Computed values

* Ti3ZrN4 [C2/m]: MACE-MPA-0 (machine-learned potential) formation energy per atom -1.73 eV atom⁻¹
* Nb3HfS8 [P-3m1]: PBE+D3(BJ) formation energy per atom -1.27 eV atom⁻¹
* AsSbCl3I3 [P3], nanosheet, 2-layer slab: DFT (LDA) (remark: doubtful) electron affinity 4.62 eV
* Fe5Ni [Cmmm], (010) surface, 5.9 Å film: DFT-PBE D(E) averaged from about 0.2 eV below to about 0.2 eV above EF 0.897 states/eV per atom, spin polarisation near the Fermi level -45.07 %, largest local spin magnetic moment μ_spin 2.829 μ_B
* GeHfO4(010) surface [P2_1/m], film thickness 5.8 Å: DFT-PBE electron affinity 2.96 eV
* AlGa3SbPAs2 [Pm]: PET-OMat-S (machine-learned potential) formation energy per atom -0.32 eV atom⁻¹
* HgCs2O2(110) surface [I4/mmm], film thickness 12.8 Å: HSE06@PBE valence band maximum below the vacuum level 4.84 eV
* θ-Al2O3(110) surface, film thickness 11.4 Å: DFT-PBE valence band maximum below the vacuum level 6.44 eV
* AuLaO2 [P63/mmc]: DFT-PBEsol length of lattice vector a 3.849 Å, c 11.79 Å
* Hg3ZnS4 [P-43m]: Stillinger-Weber (force field) alloy formation enthalpy from the F-43m parent compounds HgS and ZnS 12.43 meV per atom
* SrTiO3 [Amm2]: r2SCANh calculated largest spacing between adjacent energy levels near the Fermi level 3.230 eV, calculated electronic gap between occupied and empty levels 3.230 eV; vs experimental value: SrTiO3 (Pm-3m): band gap = 3.2 eV (bulk)
* quaternary Heusler AlCoFeV(110) surface, film thickness 6.0 Å: DFT-PBEsol surface energy γ 2.63 J m⁻²
* tetragonal Na3SbS4: MACE-MPA-0 (machine-learned potential) average volume per atom 24.2 Å3/atom; vs experimental value: volume = 23.39 Å³/atom (diffraction)
* Si2GeO6 [C2], gallium at the silicon position (GaSi), 1-in-8 replacement: DFT-PBE ΔE_sub 5.56 eV
* In4Ga4As4BiSb3 [R3m]: PET-OMat-S (machine-learned potential) average volume per atom 30.2 Å3/atom
* CoIrRu(11-20) surface [P3m1], film thickness 6.6 Å: DFT-PBE net spin moment 0.46 Bohr magnetons per atom